Calculated properties

theta-tantalum nitride, -1.2% biaxial strain in the (10-10) plane; DFT (r2SCAN); computed band gap: 0.00 eV; vs experiment: unstrained TaN (ε, hexagonal B35): band gap = 0 eV (a metal, no gap)
C<sub>6</sub>H<sub>2</sub>I<sub>2</sub>N<sub>2</sub>O (P2<sub>1</sub>2<sub>1</sub>2<sub>1</sub>); rVV10; hole mass (harmonic mean over directions): 1.448 m_e; shear modulus (Hill average): 4.81 GPa; Young's modulus (Hill average): 12.72 GPa; Poisson's ratio (Hill average): 0.322
CaTiF5 (Immm); SevenNet-0 (machine-learned potential) (remark: not the ground state); highest zone-centre vibration of the computed cell: 559.5 cm⁻¹
MoY<sub>3</sub>O<sub>6</sub> (R-3); DFT (r2SCAN) (remark: doubtful: a missing or small moment may come from starting with too little spin, or none); computed band gap: 0.00 eV
Mo<sub>5</sub>Ti (Cmmm); SevenNet-l3i5 (machine-learned potential); bulk modulus: 226 GPa
AgPAsN (C2); LAK; computed band gap: 0.00 eV
B<sub>4</sub>NP<sub>2</sub>Sb (P3m1); RPA@r²SCAN; energy of formation: 0.10 eV/atom
CrAl5 (P-62m); PBEsol+DMFT; largest lasting moment of a d shell in the paramagnet: 1.442 μB; largest instantaneous moment of a d shell: 2.394 μB; mass enhancement of the quasiparticles: 1.964
CuThPO (P4/nmm), -1% biaxial strain in the (110) plane; DFT-PBEsol; volume: 15.1 Å³/atom
C<sub>9</sub>H<sub>5</sub>N (P-1), +1.5% biaxial strain in the (001) plane; r²SCAN+D3(BJ); lattice constant a: 3.814 Å; lattice constant b: 8.928 Å; lattice constant c: 10.14 Å; density: 1.272 g/cm³; mean distance to the nearest neighbour: 1.148 Å; shortest distance from H to its first shell of neighbours: 1.081 Å
Zr<sub>2</sub>HfGaN<sub>4</sub> (P2/m); DFT (r2SCAN); energy of formation: -1.35 eV/atom
C12Cl8N4S2 (C2/m); HSE06+D3(BJ); computed smallest direct gap: 1.040 eV
Al<sub>12</sub>Y (Fm-3m); DFT-PBEsol; lowest optical phonon at the zone centre (negative if imaginary): -137.8 cm⁻¹
C7H5P (Pc), +1% uniaxial strain along [010], other dimensions held; HSE06+BSE (remark: doubtful: the cell may not be fully relaxed); binding energy of the lowest direct exciton: 1.693 eV
SnCsI<sub>2</sub>Br (Pmmm), started as P21/m; MACE-MPA-0 (machine-learned potential); energy of formation: -1.16 eV/atom
GaPtLaN (P4/nmm); SCAN (remark: doubtful: it includes the strain energy of another functional's geometry); energy of formation: -1.23 eV/atom
Pt<sub>3</sub>Cu<sub>5</sub> (P4/mmm); EAM (force field); volume: 12.3 Å³/atom
Mg<sub>3</sub>S<sub>2</sub>Te (P-3m1), -1% uniaxial strain along [11-20]; CHGNet 0.3.0 (machine-learned potential); energy relative to the unstrained cell: 0.315 meV/atom; uniaxial stress, positive in tension: -0.576 GPa
WV<sub>2</sub>O<sub>8</sub> (Cmm2); MACE-MPA-0 (machine-learned potential); volume: 13.4 Å³/atom
Pt<sub>5</sub>Ge (C2/m); DFT-PBEsol; density of states within about 0.4 eV of the Fermi level: 0.786 states/eV per atom
GaU (Cmmm), started as Cmcm; DFT (r2SCAN) (remark: doubtful); volume: 20.0 Å³/atom; vs experiment: GaU (Cmcm): volume = 21.03 Å³/atom (diffraction)
La<sub>2</sub>NOCl (P3m1); DD-RSH-CAM; computed band gap: 4.15 eV
AlPd<sub>3</sub> (P6<sub>3</sub>/mmc); PBEsol+DMFT; largest lasting moment of a d shell in the paramagnet: 0.020 μB; largest instantaneous moment of a d shell: 0.679 μB; mass enhancement of the quasiparticles: 1.033
C<sub>4</sub>H<sub>11</sub>NO<sub>2</sub>Te (Pmn2<sub>1</sub>); r²SCAN+D3(BJ); volume: 9.0 Å³/atom